CsBr2F (space group P4/mmm), +2% biaxial strain in the (001) plane / PET-OMAD-S (machine-learned potential) / volume: 33.6 Å³ per atom
ScCl3 (space group Pm-3m) / MACE-MPA-0 (machine-learned potential) / volume: 31.5 Å³ per atom [lab value: ScCl3 (R-3): volume 26.11 Å³/atom (293 K, diffraction)]
Ga1 N2 Sc1 (space group R3m, no. 160) / GGA-PBE / volume: 13.4 Å³ per atom
rutile SnO2 (space group P42/mnm), -0.5% biaxial strain in the (001) plane / GGA-PBEsol / volume: 12.1 Å³ per atom [lab value: unstrained SnO2 (P42/mnm): volume 11.92 Å³/atom (diffraction)]
Ga1 In1 N2 (space group R-3m, no. 166) / PET-OMat-S (machine-learned potential) / volume: 11.4 Å³ per atom
L21 ScCu<sub>2</sub>Al / PET-OMAD-S (machine-learned potential) / volume: 14.4 Å³ per atom
LuN (space group Fm-3m) / DFT-LDA / volume: 12.7 Å³ per atom [lab value: volume 13.53 Å³/atom (diffraction)]
Ge1 Ir2 Si1 (space group Fm-3m, no. 225) / GGA-PBEsol / volume: 13.8 Å³ per atom
Mg<sub>3</sub>Sb<sub>2</sub> (magnesium antimonide) (space group P-3m1, no. 164), at p = 1 GPa / DFT-LDA / volume: 24.4 Å³ per atom [lab value: Mg3Sb2 (P-3m1) at ambient pressure: volume 26.18 Å³/atom (diffraction)]
A15 Mo<sub>3</sub>Al (space group Pm-3n, no. 223) / AM05 / volume: 14.8 Å³ per atom
Mo1 P3 Re1 Ta1 (space group P-6, no. 174) / r²SCAN / volume: 14.7 Å³ per atom
Ca4S3O (space group Pm-3m) / GGA-PBEsol / volume: 20.5 Å³ per atom
A15 trimolybdenum silicide / r²SCAN / volume: 14.6 Å³ per atom [lab value: volume 14.58 Å³/atom (diffraction)]
CaC2-I (space group I4/mmm), +0.5% uniaxial strain along [110] / r²SCAN / volume: 16.1 Å³ per atom [lab value: unstrained CaC2 (P-1): volume 16.32 Å³/atom (diffraction)]
Ruddlesden-Popper Ba2SnO4 (space group I4/mmm) / optB88-vdW / volume: 17.2 Å³ per atom [lab value: volume 16.17 Å³/atom (diffraction)]
Sn2SbAs (space group P4/mmm) / GGA-PBEsol / volume: 25.9 Å³ per atom
CsAu (cesium auride) (space group Pm-3m, no. 221) / AM05 / volume: 36.7 Å³ per atom [lab value: volume 38.71 Å³/atom (diffraction)]
Mg3 S4 Zn1 (space group P-43m, no. 215) / GGA-PBEsol / volume: 21.7 Å³ per atom
zinc-blende GaAs (space group F-43m), at 4 GPa / r²SCAN / volume: 21.7 Å³ per atom [lab value: GaAs (F-43m) at ambient pressure: volume 22.59 Å³/atom (diffraction)]
rock-salt magnesium oxide / CHGNet 0.3.0 (machine-learned potential) / volume: 9.6 Å³ per atom [lab value: volume 9.34 Å³/atom (300 K, diffraction)]
CdZnS2 (space group P-4m2) / PET-MAD-S 1.6+D3(BJ) (machine-learned potential) / volume: 21.9 Å³ per atom
Pd (palladium) (space group Fm-3m, no. 225) / r²SCAN / volume: 14.9 Å³ per atom [lab value: volume 14.71 Å³/atom (diffraction)]
TiVC (space group R3m) / MACE-MPA-0 (machine-learned potential) / volume: 12.0 Å³ per atom
KTaO3 (space group Pm-3m), -1% biaxial strain in the (001) plane / PET-OMAD-S+D3(BJ) (machine-learned potential) / volume: 12.3 Å³ per atom [lab value: unstrained KTaO3 (Pm-3m): volume 12.69 Å³/atom (298 K, diffraction)]
AlSb (space group F-43m) / GGA-PBEsol / volume: 29.1 Å³ per atom [lab value: volume 28.86 Å³/atom (diffraction)]
Li2 O2 Pd1 (space group Immm, no. 71), -1.5% uniaxial deformation along [010] / GGA-PBEsol / volume: 10.2 Å³ per atom [lab value: unstrained Li2 O2 Pd1 (Immm): volume 10.41 Å³/atom (diffraction)]
galena (PbS) (space group Fm-3m) / DFT-LDA / volume: 24.9 Å³ per atom [lab value: volume 26.15 Å³/atom (diffraction)]
Heusler HfCu<sub>2</sub>Al / r²SCAN / volume: 14.6 Å³ per atom
Al2 Cu3 La1 O6 (space group C2/m, no. 12) / r²SCAN / volume: 12.1 Å³ per atom
rock-salt PbSe (space group Fm-3m), -0.5% biaxial strain in the (111) plane / GGA-PBE / volume: 29.8 Å³ per atom [lab value: unstrained PbSe (Fm-3m): volume 28.45 Å³/atom (120 K, diffraction)]
cubic lanthanum dihydride, at p = 5 GPa / PET-OMat-S (machine-learned potential) / volume: 14.0 Å³ per atom [lab value: LaH2 (Fm-3m) at ambient pressure: volume 15.09 Å³/atom (diffraction)]
NiBe (space group Pm-3m) / PET-OMAD-S (machine-learned potential) / volume: 8.6 Å³ per atom